Calculated properties

Calculations on AgW₆ [No. 69] (+0.8% biaxial strain parallel to (100)) with GGA-PBE (remark: doubtful) yield an energy relative to the unstrained structure of 2.541 meV atom⁻¹.
Experiment gives Ta2O5 (Pmmm) at ambient pressure a volume of 12.73 Å³/atom (diffraction). Calculations on B-tantalum(V) oxide (pressure: 4 GPa) with GGA-PBEsol yield a volume of 11.6 Å³/atom.